Computed values

Within PBEsol, Al₂As₄GaSc in C2/m, monoclinic is found to have a theoretical band gap of 0.00 eV.
Within PBEsol, Au₂In in C2/m, monoclinic is found to have a theoretical band gap of 0.00 eV.
SrCa3Po4 in Pm-3m (+1% biaxial strain in the (110) plane) was studied in vdW-DF-cx, where its theoretical band gap equals 1.72 eV.
FeNb₂S₆ in Cm, monoclinic (-0.8% uniaxial strain along [010]) was studied in DSH, where its theoretical band gap equals 1.72 eV.
2H-gallium monoarsenide (+3.6% shear strain between [0001] and [1-100]) was studied in HSE06, where its theoretical band gap equals 1.27 eV. As measured, unstrained GaAs (zincblende, F-43m) has a band gap of 1.42 eV (298 K).
Within rev-vdW-DF2, In₂Se₃Zr in P2₁/m, monoclinic is found to have a theoretical band gap of 0.00 eV.
Co₂O₃Sr in Cmmm, orthorhombic (+3.38% shear strain between [001] and [010]) was studied in PBEsol, where its theoretical band gap equals 0.00 eV.
Within revTPSS, WMoO6 in P4/mmm is found to have a theoretical band gap of 0.00 eV.
HfSe₆TaZr in P3m1, trigonal was studied in MN12-SX, where its theoretical band gap equals 0.00 eV.
Y4PdAu2Zn in R-3m (+1% uniaxial strain along [11-20]) was studied in HISS, where its theoretical band gap equals 0.00 eV.
monoclinic zirconium(IV) oxide in P2₁/c, monoclinic (+1.5% shear strain between [010] and [100]) was studied in MVS, where its theoretical band gap equals 4.35 eV. When unstrained ZrO2 (P21/c) is measured, the band gap is 5.5 eV.
Within rVV10, Al₈CaY₃ in R3m, rhombohedral is found to have a theoretical band gap of 0.00 eV.